Calculated properties

PET-OMat-S (machine-learned potential) predicts that Br2Cl4Cs2Mn (space group I4/mmm) (remark: without LO-TO splitting) has a maximum zone-center phonon frequency (no LO-TO splitting) of 323 1/cm.

PBEsol gives Cu2HgIr (space group P4/mmm) (remark: without LO-TO splitting) a maximum zone-center phonon frequency (no LO-TO splitting) of 214 1/cm.

r2SCAN predicts that AuTa4 (space group I4/m) ((110) in-plane biaxial strain of +1%) (remark: without LO-TO splitting) has a maximum zone-center phonon frequency (no LO-TO splitting) of 182 1/cm.

PBEsol predicts that AlB2-type magnesium diboride (under +4.5% shear between [1-100] and [11-20]) (remark: without LO-TO splitting) has a maximum zone-center phonon frequency (no LO-TO splitting) of 691 1/cm.

r2SCAN predicts that Heusler FeCo2Ge (space group Fm-3m) (-1.2% uniaxial strain along [110]) (remark: without LO-TO splitting) has a maximum zone-center phonon frequency (no LO-TO splitting) of 261 1/cm.

SevenNet-0 (machine-learned potential) predicts that Cd3Mg3S5Te (space group P3m1) (remark: without LO-TO splitting) has a maximum zone-center phonon frequency (no LO-TO splitting) of 336 1/cm.

PET-OMAD-S (machine-learned potential) predicts that AlBIn2Sb4 (space group Amm2) (remark: without LO-TO splitting) has a maximum zone-center phonon frequency (no LO-TO splitting) of 471 1/cm.

PBEsol gives Ag2HgSiTe4 (space group Pmn21) (remark: without LO-TO splitting) a maximum zone-center phonon frequency (no LO-TO splitting) of 348 1/cm.

HSE06 gives Rb2AsF5 (space group I4mm) (on the lattice of Cs2AsF5) (remark: without LO-TO splitting) a maximum zone-center phonon frequency (no LO-TO splitting) of 620 1/cm.

r2SCAN predicts that ordered Hf0.5Zr0.5O2 (space group I-4m2) (remark: without LO-TO splitting) has a maximum zone-center phonon frequency (no LO-TO splitting) of 645 1/cm.

HISS+SOC gives Na2LiInI4 (space group I4/mmm) (remark: without LO-TO splitting) a maximum zone-center phonon frequency (no LO-TO splitting) of 256 1/cm.

r2SCAN predicts that calcium nickel nitride (CaNiN) (space group P42/mmc) (remark: without LO-TO splitting) has a maximum zone-center phonon frequency (no LO-TO splitting) of 857 1/cm.

PET-MAD-S 1.6 (machine-learned potential) gives CHfNTi (space group Pmma) (remark: without LO-TO splitting) a maximum zone-center phonon frequency (no LO-TO splitting) of 783 1/cm.

PET-OMAD-S (machine-learned potential) gives LaPt2Si (space group R-3m) (remark: without LO-TO splitting) a maximum zone-center phonon frequency (no LO-TO splitting) of 309 1/cm.

PBEsol predicts that ordered Sc0.75Ga0.25N (space group Pmmm) (remark: without LO-TO splitting) has a maximum zone-center phonon frequency (no LO-TO splitting) of 648 1/cm.

PET-OMAD-S (machine-learned potential) predicts that ordered Si0.5Sn0.5 (space group Pmma) (remark: without LO-TO splitting) has a maximum zone-center phonon frequency (no LO-TO splitting) of 420 1/cm.

PBEsol gives Al4In2P3Sb3 (space group P3m1) ((11-20) in-plane biaxial strain of -3%) (remark: without LO-TO splitting) a maximum zone-center phonon frequency (no LO-TO splitting) of 447 1/cm.

SevenNet-0 (machine-learned potential) gives BiCa2Rb2Sb (space group P4mm) (remark: doubtful: it relaxed to a cell whose proportions differ from the given one's by over 8%; without LO-TO splitting) a maximum zone-center phonon frequency (no LO-TO splitting) of 161 1/cm.

HISS gives AsV3 (space group Pm-3n) (at the lattice parameters of V3P) (remark: without LO-TO splitting) a maximum zone-center phonon frequency (no LO-TO splitting) of 354 1/cm.

PBEsol gives Cu2Ga2ScZr (space group P-6m2) (remark: without LO-TO splitting) a maximum zone-center phonon frequency (no LO-TO splitting) of 247 1/cm.

r2SCAN gives Ge2Pb2Sn (space group Imm2) (remark: without LO-TO splitting) a maximum zone-center phonon frequency (no LO-TO splitting) of 229 1/cm.

HSE06 gives Ba2LaO6Ru (space group R-3) ((0001) in-plane biaxial strain of +0.75%) (remark: not the ground state; without LO-TO splitting) a maximum zone-center phonon frequency (no LO-TO splitting) of 751 1/cm.

rVV10 gives Br2NbS2 (space group P-1) (remark: without LO-TO splitting) a maximum zone-center phonon frequency (no LO-TO splitting) of 554 1/cm.

rVV10 gives SiP (space group R3m) (on the lattice of GeP) (remark: without LO-TO splitting) a maximum zone-center phonon frequency (no LO-TO splitting) of 491 1/cm. In experiments on unstrained SiP (Cmc21), the highest zone-centre phonon is 554 cm⁻¹ (polarised Raman).

HSE06 predicts that BCRhY (space group P4/nmm) (remark: without LO-TO splitting) has a maximum zone-center phonon frequency (no LO-TO splitting) of 1115 1/cm.

PET-OMat-S (machine-learned potential) predicts that MoSi2-type Au2Al (space group I4/mmm) (+1.6% uniaxial strain along [110], other dimensions held) (remark: without LO-TO splitting) has a maximum zone-center phonon frequency (no LO-TO splitting) of 184 1/cm.

SOGGA predicts that CaFS (space group C2/m) (at the lattice parameters of BaSF) (remark: without LO-TO splitting) has a maximum zone-center phonon frequency (no LO-TO splitting) of 478 1/cm.

r2SCAN+D4 predicts that ZnBiO2I (space group I4mm) (remark: without LO-TO splitting) has a maximum zone-center phonon frequency (no LO-TO splitting) of 494 1/cm.

PBEsol predicts that Sc2GaAlN4 (space group P4/mmm) (remark: without LO-TO splitting) has a maximum zone-center phonon frequency (no LO-TO splitting) of 723 1/cm.

PBEsol gives α-SrSiO3 (space group C2/c) (-0.8% biaxial strain in the (100) plane) (remark: without LO-TO splitting) a maximum zone-center phonon frequency (no LO-TO splitting) of 1129 1/cm.

PBEsol gives HfRh4Ta3 (space group Cm) (remark: without LO-TO splitting) a maximum zone-center phonon frequency (no LO-TO splitting) of 211 1/cm.

MACE-MPA-0 (machine-learned potential) predicts that Sn4Ge7Si (space group P3m1) (-3% biaxial strain in the (0001) plane) (remark: without LO-TO splitting) has a maximum zone-center phonon frequency (no LO-TO splitting) of 327 1/cm.